compound & symmetry & case & observed & method & remark & result \\
\hline
tetragonal Fe$_5$Co$_2$Ni intermetallic & I4/mmm & neutral Ni antisite on the Co site (Ni$_{\mathrm{Co}}$), 32 atoms/cell & - & optPBE-vdW & - & density of states N(E) averaged over approximately E$_F$ ± 0.4 eV 0.960 states/eV per atom; spin polarization near E$_F$ -60.57 %; total spin moment m$_s$ of the cell 68 μB; largest single-site spin moment (m$_{max}$) 2.674 μB \\
tetragonal YC2 & I4/mmm & - & volume = 13.95 Å³/atom (diffraction) & PBEsol & - & mean atomic volume 13 Å^3/atom \\
trigonal In$_2$Ga$_4$PAs$_5$ & P3m1 & Ge at the In position (Ge$_{\mathrm{In}}$) (next to 1 As and 3 P), 1 out of 8 & - & GAM & doubtful & total spin moment m$_s$ of the cell 0.334 μB; largest single-site spin moment (m$_{max}$) 0.045 μB \\
tetragonal CrPd$_{14}$Ag intermetallic & P4/mmm & neutral missing Pd atom (V$_{\mathrm{Pd}}$) (site 4 of 5), 32-atom supercell, referenced to the pure elements & - & PBEsol & - & formation energy E$_f$ 1.4 eV \\
tetragonal U$_2$Co$_2$Al intermetallic & P4/mbm & - & - & GAM & - & density of states N(E) averaged over approximately E$_F$ ± 0.2 eV 2.079 states/eV per atom \\
BeSiSb2 & I-42d & - & - & rSCAN & - & calculated maximum gap around the Fermi energy 0.620 eV; calculated E$_{LUMO}$ − E$_{HOMO}$ 0.620 eV \\
monoclinic ordered ScAs$_{0.5}$Sb$_{0.5}$ & C2/m & - & - & MACE-MPA-0 (machine-learned potential) & - & mean atomic volume 23 Å^3/atom \\
orthorhombic Ba$_2$Pd$_4$SnSb$_3$ (barium palladium tin antimonide) & C222 & Pt at the Pd position (Pt$_{\mathrm{Pd}}$) (site 2 of 3), 1 out of 12 & - & r²SCAN & - & density of states N(E) averaged over approximately E$_F$ ± 0.4 eV 0.495 states/eV per atom \\